First-principles data

At the GGA-PBEsol level, BiAs3Se2Te4 (Imm2) (on the lattice of BiP3Se2Te4) shows a density of states within about 0.2 eV of the Fermi level of 0.498 states/eV per atom.
According to revPBE, the Ni-Zn compound Ni3Zn4 (C2/m) has a density of states within about 0.2 eV of the Fermi level of 0.522 states/eV per atom.
At the LDA level, the Pb-In compound PbIn (R-3m) shows a density of states within about 0.2 eV of the Fermi level of 0.435 states/eV per atom and a mean Fermi velocity of 12.50 10⁵ m/s.
According to LDA, scandium iron germanide (ScFeGe) (P-62m) (+1.6% uniaxial strain along [0001]) has a density of states within about 0.2 eV of the Fermi level of 1.069 states/eV per atom, a spin polarisation near the Fermi level of -54.59 % and a largest spin moment on one atom of 1.922 μB. In experiments on unstrained ScFeGe (hexagonal Fe2P-type, P-62m), the ordered moment is 0.53 μB (single crystal, for Fe, 4 K, single-crystal neutron diffraction).
According to PBE+D2, Ga2NAs (R3m) (on the lattice of Ga2NP) has a density of states within about 0.2 eV of the Fermi level of 0.121 states/eV per atom.
At the GGA-PBEsol level, the Ru-Pt compound RuPt (P-6m2) (+3% biaxial strain in the (11-20) plane) shows a density of states within about 0.2 eV of the Fermi level of 1.503 states/eV per atom, a mean Fermi velocity of 3.456 10⁵ m/s, an energy relative to the unstrained cell of 37.52 meV/atom and a mean in-plane stress, positive in tension of 14.01 GPa.
At the AM05 level, Mn6ZnGeC2 (P4/mmm) (+1.5% uniaxial strain along [001]) shows a density of states within about 0.2 eV of the Fermi level of 0.769 states/eV per atom, a spin polarisation near the Fermi level of -32.99 % and a largest spin moment on one atom of 1.915 μB.
According to LDA, CuPt-ordered InAs0.5Sb0.5 (remark: doubtful) has a density of states within about 0.2 eV of the Fermi level of 0.033 states/eV per atom.
According to LDA, the Ti-Ir-Cu compound Ti2IrCu (P4/mmm) has a density of states within about 0.2 eV of the Fermi level of 0.930 states/eV per atom and a mean Fermi velocity of 2.068 10⁵ m/s.
According to r²SCAN, the Ti-W-Al compound Ti2WAl5 (Pmm2) (+2% biaxial strain in the (001) plane) has a density of states within about 0.2 eV of the Fermi level of 0.507 states/eV per atom.
At the WC level, a sheet of TaW2S5Se shows a density of states within about 0.2 eV of the Fermi level of 0.325 states/eV per atom.
At the GGA-PBEsol level, the Cd-Ag compound CdAg (Pm-3m) (on the lattice of MgAg) shows a density of states within about 0.2 eV of the Fermi level of 0.246 states/eV per atom, a mean Fermi velocity of 14.68 10⁵ m/s, a shear modulus (Hill average) of 23.25 GPa, a Young's modulus (Hill average) of 65.15 GPa, an elastic constant C11 of 114.0 GPa and an elastic constant C12 of 107.9 GPa.
At the GGA-PBE level, Ti2Ga6C (Fm-3m) shows a density of states within about 0.2 eV of the Fermi level of 0.820 states/eV per atom.
According to PBEsol+D3, gallium monosulfide (Fm-3m) has a density of states within about 0.2 eV of the Fermi level of 0.399 states/eV per atom, a mean Fermi velocity of 9.186 10⁵ m/s and an energy relative to the P63/mmc structure of 156.8 meV/atom.
According to GGA-PBEsol, rock-salt zirconium mononitride (+0.75% uniaxial strain along [001]) has a density of states within about 0.2 eV of the Fermi level of 0.331 states/eV per atom, a mean Fermi velocity of 10.21 10⁵ m/s, an energy relative to the unstrained cell of 1.043 meV/atom and a uniaxial stress, positive in tension of 3.923 GPa.
At the GGA-PBE level, the Ti-W compound TiW4 (Fmmm) (-1.6% biaxial strain in the (001) plane) shows a density of states within about 0.2 eV of the Fermi level of 0.674 states/eV per atom, an energy relative to the unstrained cell of 12.93 meV/atom and a mean in-plane stress, positive in tension of -8.277 GPa.
According to revPBE, cobalt nickel silicide (CoNiSi4) (P4/mmm) (at 6 GPa) has a density of states within about 0.2 eV of the Fermi level of 0.176 states/eV per atom.
According to r²SCAN, ordered Cs0.5Rb0.5 (P4/mmm) (+3% biaxial strain in the (100) plane, other dimensions held) has a density of states within about 0.2 eV of the Fermi level of 0.896 states/eV per atom and a mean Fermi velocity of 5.150 10⁵ m/s.
According to LDA, Sb2TiScO6 (I4/m) (at 12 GPa) has a density of states within about 0.2 eV of the Fermi level of 0.305 states/eV per atom.
At the LDA level, zinc-blende gallium bismide shows a density of states within about 0.2 eV of the Fermi level of 0.105 states/eV per atom.
According to GGA-PBE, tantalum vanadium sulfide (TaVS5) (I4mm) has a density of states within about 0.2 eV of the Fermi level of 0.571 states/eV per atom.
According to revPBE, the Ni-Cu-Al compound NiCuAl2 (P4/mmm) (-1% biaxial strain in the (100) plane) has a density of states within about 0.2 eV of the Fermi level of 0.226 states/eV per atom and a mean Fermi velocity of 9.260 10⁵ m/s.
At the optB88-vdW level, the Ru-Co-Cd-Al compound RuCoCdAl (P4mm) shows a density of states within about 0.2 eV of the Fermi level of 1.056 states/eV per atom, a mean Fermi velocity of 2.764 10⁵ m/s, a spin polarisation near the Fermi level of -44.11 % and a largest spin moment on one atom of 0.772 μB.
According to GGA-PBEsol, YTe (P-6m2) (+2.25% biaxial strain in the (0001) plane) has a density of states within about 0.2 eV of the Fermi level of 1.365 states/eV per atom, a mean Fermi velocity of 2.644 10⁵ m/s, an energy relative to the unstrained cell of 9.249 meV/atom and a mean in-plane stress, positive in tension of 2.215 GPa.
At the revPBE level, tetrataenite (NiFe) shows a density of states within about 0.2 eV of the Fermi level of 0.626 states/eV per atom, a mean Fermi velocity of 4.607 10⁵ m/s, a spin polarisation near the Fermi level of -45.61 % and a largest spin moment on one atom of 2.662 μB. As measured, Fe0.5Ni0.5 (alloy, Fm-3m) has an ordered moment of 2.54 μB (single crystal, for Fe, 300 K, disordered, neutron scattering).
According to r²SCAN, ordered Hf0.5Zr0.5W2 (F-43m) has a density of states within about 0.2 eV of the Fermi level of 0.380 states/eV per atom.
According to GGA-PBEsol, Ca4As2S (P3m1) (remark: doubtful) has a density of states within about 0.2 eV of the Fermi level of 0.544 states/eV per atom.
At the revTPSS level, lead zirconium ruthenium oxide (Pb2ZrRuO6) (R3m) (at 8 GPa) shows a density of states within about 0.2 eV of the Fermi level of 0.273 states/eV per atom, a spin polarisation near the Fermi level of -97.62 % and a largest spin moment on one atom of 1.401 μB.
At the optB86b-vdW level, palladium nickel silicide (PdNi3Si2) (P-3m1) (at 6 GPa) shows a density of states within about 0.2 eV of the Fermi level of 0.531 states/eV per atom.
According to GGA-PBE, B3SbP4 (P-4m2) has a density of states within about 0.2 eV of the Fermi level of 0.191 states/eV per atom.
At the vdW-DF2 level, Ti3VB4 (Pm) shows a density of states within about 0.2 eV of the Fermi level of 0.523 states/eV per atom.
At the GGA-PBE level, the Ca-Fe-Mo-Bi compound Ca2FeMoBi4 (P-4m2) (at 6 GPa) shows a density of states within about 0.2 eV of the Fermi level of 0.578 states/eV per atom, a spin polarisation near the Fermi level of -14.95 % and a largest spin moment on one atom of 2.369 μB.